DFT results

When the Ba<sub>4</sub>Nb<sub>2</sub>O<sub>9</sub> (01-11) surface in P321 is calculated with DFT-r2SCAN, the surface energy is 0.8 J/m².
In experiments on SmRuGe (Pnma), the volume is 19.11 Å³/atom (diffraction). When SmRuGe in I4/mmm is calculated with DFT-r2SCAN, the volume is 21 Å³ per atom.
When In<sub>2</sub>Hf<sub>4</sub>N<sub>3</sub> in P-3m1 is calculated with DFT-r2SCAN, the density is 11.87 g/cm³, the cohesive energy is 6.26 eV/atom and the states at Fermi level is 0.277 per eV per atom.
We ran DFT-HSE06 on Sr<sub>7</sub>Sn<sub>23</sub>Sb<sub>2</sub>O<sub>32</sub> in P1 and found that its calculated band gap with spin-orbit coupling is 1.41 eV.
We ran HSE06, as a correction to r2SCAN+rVV10 on the (111) surface of LuBiO4 in P4/nbm (remark: a learned potential puts a cut that couldn't be used 0.12 J/m² lower) and found that its ionisation energy by HSE06 is 8.16 eV and its electron affinity by HSE06 at the most stable face is 6.03 eV.
We ran DFT-r2SCAN on Sr3CaO4 in Pm-3m and found that its bulk modulus is 98 GPa.
When PbIn<sub>2</sub>Te<sub>4</sub> in R-3m is calculated with the study of doping limits (r2SCAN+rVV10, against HSE06's band edges), the n-type doping limit below the conduction-band bottom is -0.16 eV.
When VNi<sub>2</sub>Bi in P4/nmm is calculated with DFT-r2SCAN, the volume is 17 Å³ per atom.
When HgIn<sub>2</sub>Te<sub>2</sub> in P2<sub>1</sub>/m is calculated with r2SCAN+rVV10, the density is 7.55 g/cm³, the energy above competing phases is 86 meV/atom, the cohesive energy is 2.47 eV/atom and the states at Fermi level is 0.35 per eV per atom.
We ran DFT-r2SCAN on the ErOF (11-1) surface in P2<sub>1</sub>/c and found that its surface energy is 0.9 J/m².
When interstitial H (H<sub>i</sub>) in m-LaVO<sub>4</sub> is calculated with r2SCAN, against HSE06's band edges, the defect's donor level, below the conduction-band bottom is 1.37 eV, the defect's acceptor level, above the valence-band top is 4.81 eV, the defect's deepest level, from the nearer band edge is 1.37 eV and the formation energy of interstitial H⁺ at the valence-band top, from H2 gas is -2.34 eV.
We ran DFT-r2SCAN on CsBa<sub>2</sub>Ac<sub>8</sub>Al<sub>7</sub>Ti<sub>2</sub>Ta<sub>2</sub>O<sub>34</sub> in P4/mmm and found that its calculated band gap is 2.3 eV.
When LiSr<sub>2</sub>IrO<sub>6</sub> in P1 is calculated with DFT-r2SCAN, the mass that the first step gives off as O2 is 1.9 %.
When Co<sub>3</sub>WN<sub>4</sub> in I-42m is calculated with DFT-r2SCAN, the net moment is 0.0 μB per atom.
When BiOF in Pbcm is calculated with r2SCAN+D4, the shear modulus is 32 GPa and the Young's modulus is 83 GPa.
In experiments on Ag2ZnSnS4 (pirquitasite, I-4), the density is 4.822 g/cm³ (X-ray density, natural mineral). When Ag<sub>2</sub>ZnSnS<sub>4</sub> in Pc is calculated with r2SCAN+rVV10, the density is 4.84 g/cm³, the energy above competing phases is 10 meV/atom and the cohesive energy is 3.46 eV/atom.
When a substitutional Zn impurity at the Al site (Zn<sub>Al</sub>) in Al<sub>2</sub>Te<sub>2</sub>Se in Imm2 is calculated with the study of a defect (r2SCAN+rVV10, against HSE06's band edges, with one trapped carrier's self-interaction removed), the defect's formation energy in mid-gap, under the growth that favours it is 0.35 eV.
When TlLaTe<sub>2</sub> in R-3m is calculated with r2SCAN+rVV10, the energy of formation is -1.3 eV per atom.
We ran r2SCAN+rVV10 on the (010) surface of In5Te6 in C2/m and found that its surface energy is 0.4 J/m².
When a neutral O vacancy in KAg3GaTa3O12 in P21/m (O-rich) is calculated with DFT-PBEsol, the defect formation energy is 0.3 eV.
We ran DFT-r2SCAN on the (111) surface of Ag2ScAlHf2Se8 in P2221 and found that its surface energy is 0.5 J/m².
When the La<sub>8</sub>PdTa<sub>6</sub>MoO<sub>32</sub> (01-1) surface in P1 is calculated with DFT-r2SCAN, the surface energy is 1.2 J/m².
We ran DFT-HSE06 on Na3Lu4YAg2O10 in R-3m and found that its calculated band gap is 4.1 eV.
We ran DFT-r2SCAN on NiCu2AgAuAl2 in P4/nmm and found that its net moment is 0.0 μB per atom.